First-principles data

We ran PET-OMAD-S (machine-learned potential) on tetragonal Al5TaTi2 [P4/mmm, #123] and found that its ΔHf is -0.3 eV atom⁻¹.

When rhombohedral ordered Sc0.5Al0.5N [R-3m, #166] is calculated with GGA-PBEsol (remark: without LO-TO splitting), the highest-frequency Γ mode without LO–TO splitting is 681 cm-1.

We ran PET-MAD-S 1.6 (machine-learned potential) on cubic FeVSb (under an applied pressure of 2 GPa) and found that its lattice thermal conductivity at room temperature, averaged over x, y and z is 19.69 W m-1 K-1 and its mean κ_lat of the monoisotopic crystal at room temperature is 19.84 W m-1 K-1. When FeVSb (F-43m) at ambient pressure is measured, the thermal conductivity is 13 W/(m K) (300 K).

When rhombohedral ordered Mg0.5Zn0.5O [R-3m, #166] (+1.6% axial strain along [1-100] at fixed cross-section) is calculated with rigid-ion Morse (force field) (remark: without LO-TO splitting), the highest-frequency Γ mode without LO–TO splitting is 693 cm-1.

When Ba2NH [R-3m] is calculated with LDA, the ΔHf is -0.8 eV atom⁻¹.

We ran LDA on zincblende gallium(III) arsenide [F-43m, #216] and found that its volume is 22 Å³/atom. Experiment gives it a volume of 22.59 Å³/atom (diffraction).

When hexagonal close-packed yttrium is calculated with r²SCAN, the room-temperature resistivity is 61 μΩ cm. Experimentally, it has a resistivity of 59.6 μΩ cm (hcp, 298 K).

We ran LDA on wurtzite InP [P63mc] and found that its directional harmonic mean hole mass ⟨1/mh*⟩⁻¹ is 0.147 mₑ. Experiment gives InP (P63mc) a hole mass of 0.81 m_e (nanostructure, along c, magneto-photoluminescence up to 29 T).

We ran LDA on CaAlSiH [P3m1] (-3% biaxial strain in the (0001) plane, other dimensions held) and found that its calculated lowest direct band-gap energy E_dir is 1.259 eV.

When tetragonal Al5RhTa2 [P4/mmm, #123] is calculated with r²SCAN, the lowest optical phonon frequency at Γ (imaginary shown as negative) is 85.34 cm-1.

We ran GGA-PBEsol on hexagonal hafnium mononitride (HfN) [P63/mmc, #194] (in the NbN lattice) and found that its room-temperature resistivity is 11 μΩ cm. When unstrained HfN (Fm-3m) is measured, the resistivity is 33 μΩ cm (295 K, handbook value).

We ran r²SCAN on ZnIn2 [Fm-3m] (on the lattice of AuIn2) and found that its electron-phonon coupling strength λ is 0.599 and its electron mean free path at room temperature is 10.63 nm.